hexagonal Zr$_{6}$CoAlSb (P$\bar{6}$2c) was studied in DFT (PBEsol), where its volume per atom equals 20 Å³/atom.

Within PET-OMat-S (machine-learned potential), ReO3-type AlF$_{3}$ (started as R32) is found to have a volume per atom of 12 Å³/atom. As measured, AlF3 (R-3c) has a volume of 10.90 Å³/atom (diffraction).

monoclinic InSbOF$_{5}$ (C2/m) was studied in DFT (PBEsol), where its volume per atom equals 16 Å³/atom.

Within DFT (PBEsol), Chevrel-phase Mo$_{6}$InSe$_{8}$ (+2% biaxial strain in the (0001) plane) is found to have a volume per atom of 21 Å³/atom.

Within PBE+D3(BJ), WHfS2Se2 (Pm) is found to have a volume per atom of 21 Å³/atom.

orthorhombic HfZr$_{2}$N$_{3}$ (Cmcm) (-2% biaxial strain in the (001) plane) was studied in PET-OMAD-S (machine-learned potential), where its volume per atom equals 11 Å³/atom.

Within DFT (PBE), cubic ordered CsI$_{0.5}$Br$_{0.5}$ (Fm$\bar{3}$m) (-0.8% biaxial strain in the (001) plane) is found to have a volume per atom of 47 Å³/atom.

Within DFT (PBEsol), trigonal Cd$_{2}$AsCl (P3m1) (at 1.5 GPa) is found to have a volume per atom of 27 Å³/atom.